Computed values

Within PET-OMat-S (machine-learned potential), WZrSiN [No. 160] is found to have a compression modulus of 167 GPa.
Measurements on BP (zinc blende, F-43m) find a bulk modulus of 173 GPa (elastic measurements). BP [No. 187] was studied in DFT-LDA, where its compression modulus equals 75 GPa.
Pt7Sb [No. 225] was studied in GGA-PBEsol, where its compression modulus equals 253 GPa.
ordered Sc0.6In0.4N [No. 12] was studied in PET-OMAD-S (machine-learned potential), where its compression modulus equals 184 GPa.
In experiments on Mg (hcp, P63/mmc), the bulk modulus is 35 GPa (298 K). Within MEAM (force field), Mg [Fm-3m] is found to have a compression modulus of 37 GPa.
Within PBE+D3(BJ), InGa3Se2S2 [P3m1] is found to have a compression modulus of 32 GPa.
Within MACE-MPA-0 (machine-learned potential), Ca3Zn2O5 [R-3m] is found to have a compression modulus of 128 GPa.
cubic perovskite MgAgF3 was studied in SevenNet-l3i5 (machine-learned potential), where its compression modulus equals 77 GPa.
Within GGA-PBE, NiB [No. 221] is found to have a compression modulus of 277 GPa.
SnHf2GeO8 [No. 65] was studied in MACE-MPA-0 (machine-learned potential), where its compression modulus equals 188 GPa.
In the lab, Ni (Fm-3m) shows a bulk modulus of 177.3 GPa (soft). fcc Ni was studied in optB86b-vdW, where its compression modulus equals 212 GPa.
Ag2NiGeO4 [Pmm2] was studied in PET-OMat-S (machine-learned potential) (remark: doubtful: it relaxed to a cell whose proportions differ from the given one's by over 8%), where its compression modulus equals 114 GPa.